At the r2SCAN level, GeSe (Ibam) (at 2 GPa) shows a DOS near E_F (about ±0.4 eV) of 0.205 states/eV per atom and an enthalpy relative to the rock-salt phase of 60.42 meV/atom.
According to LDA+U, cubic CuRh2O4 has a DOS near E_F (about ±0.4 eV) of 0.653 states/eV per atom, a spin polarization around the Fermi energy of -16.77 % and a highest spin magnetic moment among all atomic sites of 0.123 μB. Experimentally, CuRh2O4 (tetragonally distorted spinel, I41/amd) has an ordered moment of 0.56 μB (powder, for Cu, 4 K, neutron scattering).